Computed values

When GaSiGe2C3N (space group Pm, No. 6) is calculated with HISS+SOC, the volume is 11.1 Å³/atom. We ran HSE06 on tellurium (space group P3_121, No. 152) (+2.4% uniaxial strain along [0001]) and found that its volume is 35.9 Å³/atom. In experiments on unstrained Te (P3121), the volume is 33.99 Å³/atom (diffraction). We ran HSE06 on NbCu2 (space group Immm, No. 71) and found that its volume is 13.9 Å³/atom. When Sc6As4SeS (space group C2) is calculated with r2SCAN, the volume is 20.1 Å³/atom. We ran PBEsol on V4CrRu (space group P4/mmm, No. 123) and found that its volume is 12.6 Å³/atom. When zinc silicate-V is calculated with PET-MAD-S 1.6 (machine-learned potential), the volume is 9.9 Å³/atom. Measurements on Zn2SiO4 (Imma) find a volume of 9.90 Å³/atom (diffraction). When TaCo5Zn4 (space group P4/mmm, No. 123) is calculated with r2SCAN, the volume is 12.4 Å³/atom. When Ag6AsPO8 (space group R3, No. 146) (-4.5% biaxial strain in the (10-10) plane) is calculated with HSE06, the volume is 14.0 Å³/atom. We ran MACE-MPA-0 (machine-learned potential) on In6NSb2PAs2 (space group Cm, No. 8) (+2.4% biaxial strain in the (001) plane) and found that its volume is 28.9 Å³/atom. When 1T-palladium diselenide (space group P-3m1, No. 164) (started as octahedral (1T)) is calculated with rVV10, the volume is 21.1 Å³/atom. As measured, PdSe2 (Pbca) has a volume of 21.20 Å³/atom (diffraction). We ran PET-OMat-S (machine-learned potential) on Pt5NiAs (space group P4/mmm, No. 123) and found that its volume is 15.8 Å³/atom. We ran PET-OMat-S (machine-learned potential) on NaH (space group Fm-3m) and found that its volume is 14.1 Å³/atom. In the lab, NaH (Fm-3m) shows a volume of 14.53 Å³/atom (diffraction). We ran SevenNet-l3i5+D3(BJ) (machine-learned potential) on Mg2TlSbN4 (space group Pmn2_1, No. 31) and found that its volume is 14.3 Å³/atom. We ran r2SCAN on In2GeO (space group I-42d, No. 122) and found that its volume is 21.8 Å³/atom. When CdZnO2 (space group I41/amd) is calculated with PET-MAD-S 1.6 (machine-learned potential), the volume is 11.5 Å³/atom. We ran rev-vdW-DF2 on Zr2NbSe3Te3 (space group P3m1, No. 156) and found that its volume is 26.0 Å³/atom.